formula & space group & case & theory & remark & result & expt. \\
\hline
VCo3 & Pm-3m & Co-site Sb (Sb_Co), site fraction 1/24 & BLYP & - & density of states within about 0.4 eV of the Fermi level 0.950 states/eV per atom & - \\
CsKNa2Te2 & P4mm & As substituting for Te (site 2 of 2), 1 in 8 & LDA & - & net spin moment of the cell 1 μB; largest spin moment on one atom 0.254 μB & - \\
Rh2WO6 & P42/mnm & W-site Cr (Cr_W), site fraction 1/4 & LDA+U & - & density of states within about 0.4 eV of the Fermi level 0.377 states/eV per atom; spin polarisation near the Fermi level 11.33 %; net spin moment of the cell 0.546 μB; largest spin moment on one atom 2.492 μB & - \\
La6In2N & - & (111) slab, around 12 Å in thickness, indices relative to the ordered structure's axes, outermost In exchanged for Ga & r²SCAN & - & theoretical band gap 0.00 eV & - \\
Co8Cu & I4/mmm & - & r²SCAN & - & density of states within about 0.2 eV of the Fermi level 0.648 states/eV per atom; spin polarisation near the Fermi level -62.49 %; largest spin moment on one atom 1.910 μB & - \\
cubic TiS2 & Fd-3m & Ir substituting for Ti, 1 in 16 & PET-OMat-S+D3(BJ) (machine-learned potential) & - & substitution energy 3.00 eV & - \\
IrCo2Ni2Al5 & P4mm & - & PBEsol & - & volume 11.9 Å³ per atom & - \\
Sr4Ti3O10 & I4/mmm & Ti-site Ga (Ga_Ti) (site 2 of 2), with 8.33% gallium & r²SCAN+D3(BJ)-ATM & - & theoretical widest gap near the Fermi level 2.325 eV; theoretical gap between filled and empty levels 0.000 eV & Sr4Ti3O10 (I4/mmm): band gap 3.39 eV (film, 49.3 nm, in the basal plane, ellipsometry and reflectivity) \\
BaAu3Si(11-20) surface & R3m & 13.5-Å-thick slab & r²SCAN & doubtful: the cells may differ in a second way, such as a distortion that only some of them made, so their differences needn't come from the stated change & density of states within about 0.2 eV of the Fermi level 0.387 states/eV per atom & - \\
B-Nb2O5 & C2/c & Nb-site Pt (Pt_Nb), site fraction 1/8 & PBEsol & - & net spin moment of the cell 1 μB; largest spin moment on one atom 0.276 μB & - \\
Ru3Cu8 & C2/m & Ru-site Ag (Ag_Ru) (next to 11 Cu and 1 Ru), site fraction 1/9 & LDA & doubtful: it includes the strain energy of another functional's geometry & substitution energy -0.40 eV & - \\
CaMgNiGe2 & I-4m2 & - & PBEsol & - & density of states within about 0.4 eV of the Fermi level 0.488 states/eV per atom & - \\
La2Ni3Si2(110) surface & C2/m & 10.4-Å-thick slab & HSE06 & - & theoretical band gap 0.00 eV & - \\
MoO3-II & P21/m & Mo-site Cr (Cr_Mo), site fraction 1/8 & rVV10 & - & theoretical widest gap near the Fermi level 1.561 eV; theoretical gap between filled and empty levels 1.561 eV & undoped MoO3 (orthorhombic alpha-MoO3, Pnma): band gap 3.2 eV \\
Cd5ZnTe6 & Pm & - & r²SCAN & - & theoretical widest gap near the Fermi level 1.186 eV; theoretical gap between filled and empty levels 1.186 eV & - \\
Sc5S7 & C2/m & neutral S vacancy (V_S) (site 2 of 4), supercell size: 36 atoms, chemical potential limit: Sc-rich & PET-OMAD-S (machine-learned potential) & - & formation energy 0.33 eV & - \\
MoBiF6 & R-3 & - & r²SCAN & - & lattice constant a 5.382 Å; lattice constant c 15.48 Å & - \\
TaMo3Se6Te2 & P3m1 & Mo-site Sb (Sb_Mo) (site 2 of 3), site fraction 1/9 & BEEF-vdW & doubtful & net spin moment of the cell 0.905 μB & - \\
LaPtAs(11-20) surface & P-6m2 & 10.8-Å-thick slab & HSE06 & doubtful: it includes the strain energy of another functional's geometry & surface energy 1.22 J/m² & - \\
Y2GeCl2 & R-3m & - & vdW-DF2 & - & lowest optical phonon at the zone centre (negative if imaginary) 92.25 cm⁻¹ & - \\
Ag9BS6 & P1 & neutral S vacancy (site 6 of 6), 32-atom cell & r²SCAN & - & mean outward shift of the defect site's first shell of neighbours -0.417 Å; largest shift of a host atom 1.064 Å & - \\
ordered SrS0.2Se0.8(100) surface & I4/mmm & 6.5-Å-thick slab & PBEsol & - & electron affinity 2.62 eV & - \\
Nb2MoZn(110) surface & P4/mmm & 6.9-Å-thick slab & PET-OMat-S (machine-learned potential) & - & surface energy 2.06 J/m² & - \\
Nb4Mo3Cr & P4/mmm & Nb-site Zr (Zr_Nb) (8-fold site), site fraction 1/16 & PBEsol+DMFT & - & largest lasting moment of a d shell in the paramagnet 0.395 μB; largest instantaneous moment of a d shell 2.044 μB & - \\
Li2FeAlO4 & Pmn21 & neutral Fe-on-Al antisite (Fe_Al), 32-atom supercell & PBEsol & - & net spin moment of the cell 25 μB; largest spin moment on one atom 3.937 μB & - \\
α-B & R-3m & Be substituting for B (6-fold site), 2.08% Be & PBEsol & doubtful: the moment doesn't fit the electron count, so bands are partly filled on this k-mesh & theoretical widest gap near the Fermi level 1.038 eV; theoretical gap between filled and empty levels 0.000 eV & undoped B (phase not stated): band gap 1.5 eV (approximate) \\
MnWO4 & Cmcm & neutral W vacancy (V_W), 36-atom supercell & r²SCAN & not the ground state; doubtful & theoretical widest gap near the Fermi level 0.485 eV & - \\
NaIn2I3 & Immm & - & PBEsol & - & lowest optical phonon at the zone centre (negative if imaginary) 18.07 cm⁻¹ & - \\
Y2RhPt5 & Pbam & neutral Pt-on-Y antisite (Pt_Y), 32-atom supercell & HSE06 & - & density of states within about 0.4 eV of the Fermi level 0.649 states/eV per atom & - \\
CaEuPBr & P2/m & - & PBEsol+SOC & - & magnetic moment 1.73 μB per atom & - \\
RbPtO6I & P312 & neutral O vacancy, 27-atom cell & HSE06 & - & theoretical widest gap near the Fermi level 1.995 eV; theoretical gap between filled and empty levels 1.995 eV & - \\
DyAgPb & P63mc & - & HSE06 & - & magnetic moment 1.68 μB per atom & - \\